Computed values

| compound | space group | system | functional | remark | ΔHf [eV/atom] | lab value |
|---|---|---|---|---|---|---|
| trigonal vanadium chromium nitride (VCrN) | P3̄1m, trigonal | m/n superlattice, m = 2, n = 2 | LDA | - | -1.0 | - |
| tetragonal Rh₆IrPt intermetallic | P4/mmm, tetragonal | m/n superlattice, m = 1, n = 1 | HSE06 | doubtful: it includes the strain energy of another functional's geometry | 0.0 | - |
| tetragonal titanium zirconium tantalum germanide (TiZrTa₂Ge₂) | I4mm, tetragonal | - | r²SCAN | - | -0.6 | - |
| monoclinic Ga₂TeSSe | Cc, monoclinic | - | PET-OMAD-S (machine-learned potential) | - | -0.5 | - |
| cubic ordered RuSi₀.₅Ge₀.₅ | Fm3̄m, cubic | m/n superlattice, m = 1, n = 1 | RPA@r2SCAN | - | -0.4 | - |
| orthorhombic Nb₅V₅Pd₂ intermetallic | Pmma, orthorhombic | m/n superlattice, m = 2, n = 2 | PBEsol | - | -0.1 | - |
| Cu2ScAlO4 | R-3m | 1 + 1 superlattice | r²SCAN | - | -2.4 | - |
| ScNiGa | Imma | - | HSE06 | - | -0.6 | - |
| tetragonal GeS₂ (germanium disulfide) | I4̄2d, tetragonal | - | HSE06 | - | -0.4 | GeS2 (P21/c): formation enthalpy -125 kJ/mol (at 298 K, by fluorine bomb calorimetry) |
| orthorhombic ordered NbSe₀.₅S₀.₅ | Pmm2, orthorhombic | m/n superlattice, m = 1, n = 1 | LDA | - | -1.0 | - |
| orthorhombic MgAsP | I2₁2₁2₁, orthorhombic | m/n superlattice, m = 1, n = 1 | r²SCAN | - | -0.4 | - |
| orthorhombic AgAuCu₂Co₂Sn₂ | Pmmm, orthorhombic | m/n superlattice, m = 2, n = 2 | PBEsol | - | 0.1 | - |
| trigonal NaCuMnTeSe | P3m1, trigonal | m/n superlattice, m = 1, n = 1 | HSE06 | - | -0.8 | - |
| gamma-titanium aluminide | P4/mmm, tetragonal | - | BLYP | - | -0.4 | formation enthalpy -72.7 kJ/mol |
| rhombohedral niobium molybdenum sulfide (NbMoS₄) | R3m, rhombohedral | m/n superlattice, m = 1, n = 1 | HSE06+D3(BJ) | - | -1.2 | - |
| tetragonal barium silver antimonide (BaAg₂Sb₂) | I4/mmm, tetragonal | - | SCAN | doubtful: it includes the strain energy of another functional's geometry | -0.5 | - |